Calculated properties

[DFT (PBEsol)] α-Sn in Fd-3m, (111) surface, 11.3 Å film, hydrogen-capped: E_vac − E_VBM = 4.55 eV
[LAK] WAsBr, P substituting for As in a sheet, under +2% of biaxial strain in its plane, 1 in 12 (remark: doubtful): E_vac − E_VBM = 6.06 eV
[r2SCAN+rVV10] ordered BiSbSe₀.₅S₀.₅Te₂, two-dimensional (2D) nanosheet: E_vac − E_VBM = 5.30 eV
[DFT (PBEsol)] HfSSe, two-dimensional (2D) nanosheet: E_vac − E_VBM = 5.84 eV
[DFT (PBE)] rock-salt strontium sulfide in No. 225, (110) facet, 6.4 Å film: E_vac − E_VBM = 3.76 eV
[DFT-LDA] silica, (0001)-oriented film, about 9 Å thick, with Se for the outermost O: E_vac − E_VBM = 6.62 eV
[PBE+D3] magnesium germanium nitride in No. 156, (11-20) facet, 6.4 Å film: E_vac − E_VBM = 5.04 eV
[DFT-LDA] ordered Sn₀.₅Ge₀.₅N in No. 46, (010) facet, 7.8 Å film: E_vac − E_VBM = 5.06 eV
[HSEsol] InGaAl2N4 in I-4, (100) surface, 6.8 Å film: E_vac − E_VBM = 5.33 eV
[DFT (PBEsol)] chalcopyrite copper aluminum disulfide in No. 122, (110) facet, 3.8 Å film: E_vac − E_VBM = 5.93 eV
[PBEsol+D3] ordered InSe₀.₅S₀.₅ in No. 164, two-dimensional (2D) nanosheet, 1 layer (remark: doubtful): E_vac − E_VBM = 6.11 eV
[DFT (PBEsol)] zirconium silicate in No. 119, (100) facet, 3.7 Å film: E_vac − E_VBM = 7.37 eV
[PBEsol+D3(BJ)] 1T-tin diselenide in No. 164, two-dimensional (2D) nanosheet, 1 layer: E_vac − E_VBM = 5.99 eV
[rVV10] Hf3S5Se in Cm, sheet, 1 layer: E_vac − E_VBM = 6.14 eV
[PBE+D3(BJ)] WMoSe4 in Pmma, sheet, 1 layer: E_vac − E_VBM = 5.17 eV
[DFT (r2SCAN)] zinc oxide, (10-10)-oriented film, about 14 Å thick, with Mg for the outermost Zn: E_vac − E_VBM = 5.30 eV
[DFT (PBEsol)] In₂GaSb₃ in No. 156, (11-20) facet, 9.0 Å film: E_vac − E_VBM = 4.59 eV
[HSE06@PBE] sodium hexafluorobismuthate in No. 225, (001) facet, 4.3 Å film: E_vac − E_VBM = 11.66 eV
[DFT (PBEsol)] GaSe, sheet: E_vac − E_VBM = 5.88 eV
[DFT (PBEsol)] ordered Zr₀.₅Ti₀.₅O₂ in No. 12, (100) facet, 10.1 Å film: E_vac − E_VBM = 6.03 eV
[HSE06@PBE] SrCa₂F₆ in No. 71, (110) facet, 6.5 Å film: E_vac − E_VBM = 9.62 eV
[DFT-LDA] ordered InTe₀.₅Se₀.₅ in No. 8, two-dimensional (2D) nanosheet, 1 layer (remark: doubtful): E_vac − E_VBM = 5.79 eV
[DFT (PBEsol)] vacancy-ordered double perovskite cesium hexachlorostannate, (111) facet, 6.0 Å film: E_vac − E_VBM = 6.83 eV
[DFT (r2SCAN)] tantalum pentoxide in No. 59, (010) facet, 19.7 Å film: E_vac − E_VBM = 5.91 eV
[DFT (r2SCAN)] HfO2 in Pca21, (100) surface, 5.3 Å film: E_vac − E_VBM = 7.61 eV
[DFT (PBE)] CdZn₂SSe₂ in No. 8, (010) facet, 6.1 Å film: E_vac − E_VBM = 5.75 eV
[DFT (PBEsol)] δ-CsPbI3 in Pnma, (010) surface, 4.8 Å film: E_vac − E_VBM = 6.01 eV [expt.: CsPbI3 (orthorhombic perovskite, Pnma): ionisation energy = 6.25 eV (film, UPS with fitted band onset)]
[PBE0@PBE] yttrium phosphate, (100)-oriented film, about 10 Å thick: E_vac − E_VBM = 8.98 eV
[PBE+D3(BJ)] lithium tellurite in No. 15, two-dimensional (2D) nanosheet, 2 layers: E_vac − E_VBM = 5.41 eV
[DFT (PBE)] MgHgZnTe3 in P3m1, (11-20) surface, 11.2 Å film: E_vac − E_VBM = 5.19 eV
[DFT (PBE)] monoclinic zirconia, (001) facet, 8.0 Å film (remark: doubtful: a label or description may not fit the structure that was computed): E_vac − E_VBM = 7.12 eV
[HSE06@PBE] Mg₂OsH₆ in No. 225, (111) facet, 15.3 Å film: E_vac − E_VBM = 5.98 eV